Calculated properties

Task: estimate the r2SCAN result for Os3V2Si (I4/mmm, No. 139).
Answer: maximum local magnetic moment 0.75 μB, net magnetization 0.00 T and magnitude of the spin polarisation P at the Fermi energy 0.0 %

Q: What does r2SCAN give for CoTh (Cmcm, No. 63)?
A: The B_0 is 104 GPa.

Task: estimate the PBE result for Co2(AsO4)Cl (P21/m).
Answer: formation energy -0.9 eV per atom

Task: estimate the r2SCAN+rVV10 result for Mo2NbCsS6 (Amm2, No. 38).
Answer: B_0 34 GPa

Task: estimate the r2SCAN result for UFe2P2 (I4/mmm).
Answer: net magnetic moment μ 0.2 μB/atom

Q: What does an optimally tuned hybrid with spin-orbit coupling give for InBi2Te3Cl3 (R-3, No. 148)?
A: The theoretical electronic band gap is 1.5 eV.

Task: estimate the r2SCAN+rVV10 result for Cs2SrCaBi2 (Pccm).
Answer: atomic volume 47 Å^3/atom

Task: estimate the r2SCAN+rVV10 result for LuNaSe2 (R-3m, No. 166).
Answer: ρ 6.13 g/cm³, energy above the lowest-energy combination of other phases -154 meV per atom and cohesive energy per atom 4.71 eV per atom

Q: What does a Pourbaix diagram (r2SCAN+rVV10, with tabulated energies of ions and oxides) give for HgAgTlTe2 (Cmc21, No. 36)?
A: The maximum fraction of atoms other than O and H dissolved or released as gas at pH 7 between −0.7 and 0.7 V is 60 %, the PBR based on oxygen-containing solid products at the largest decomposition driving force (pH 7, −0.7 to 0.7 V) is 0.0 and the maximum Pourbaix decomposition energy at pH 7 from −0.7 to 0.7 V is 0.37 eV per atom.

Task: estimate the r2SCAN+rVV10 with independent particles and HSE06's gap, where absorption reaches 1 per μm result for ZrIBr (P21/m, No. 11) (gap: HSE06, wavelength: 589, thickness: 500) (remark: by direct transitions alone, 0.15 eV above the indirect gap).
Answer: E(α = 1 μm⁻¹) 0.81 eV

Task: estimate the PBE result for rhombohedral potassium metaniobate.
Answer: formation energy -2.5 eV per atom
In experiments on KNbO3 (orthorhombic perovskite, Amm2), the formation enthalpy is -1336 kJ/mol (powder, 298 K, oxide melt solution calorimetry with thermochemical cycle).

Q: What does r2SCAN give for Co2EuGe2 (I4/mmm, No. 139)?
A: The formation energy is -0.4 eV per atom.